Calculated properties

rigid-ion Morse (force field) run on kyanite (Al₂SiO₅), pressure: 4.5 GPa finished: V/N = 8.9 Å³ per atom; vs measured: Al2SiO5 (P-1) at ambient pressure: volume 9.17 Å³/atom (298 K, diffraction)
r2SCAN run on InSb in Pa3̄ finished: density of states within about 0.4 eV of the Fermi energy = 0.105 states/eV per atom
PBE+D3(BJ) run on PbGa₄Te₇ in P3̄m1, -4.5% equibiaxial strain in (0001) finished: density of states within about 0.4 eV of the Fermi energy = 0.438 states/eV per atom, strain energy = 23.39 meV per atom, half-trace of the in-plane stress tensor (compression negative) = -2.768 GPa
r²SCAN+rVV10 run on TaW₂MoS₈ in Pmm2 finished: longest W–neighbour distance in the first coordination sphere = 2.418 Å
LDA run on ordered Si₃.₅Ge₀.₅C₃ in R3m, pressure: 6 GPa finished: density of states within about 0.4 eV of the Fermi energy = 0.122 states/eV per atom
LDA run on Co₅N₈ in F4̄3m finished: density of states within about 0.4 eV of the Fermi energy = 0.644 states/eV per atom, degree of spin polarisation around EF = 0.34 %, highest spin moment of any atom = 0.057 Bohr magnetons
LDA run on HfZr₂SnSe₈ in I4̄ finished: calculated VBM–CBM gap = 0.34 eV
PBEsol run on Sc3InN4 in C2/m finished: me* = 0.36 mₑ
RPBE run on ordered Si₀.₅Ge₀.₅O₂ in P2₁, under biaxial strain of +3% in the (001) plane, other dimensions fixed finished: me* = 0.57 mₑ
WC run on Ga6PAs5 in Cm, -2.25% biaxial strain in the (001) plane finished: calculated minimum direct band gap = 0.397 eV
PBEsol run on GeSi3O8 in C2 finished: me* = 0.60 mₑ
PBEsol run on Co2NiSi6 in P-3m1 finished: density of states within about 0.2 eV of the Fermi energy = 0.229 states/eV per atom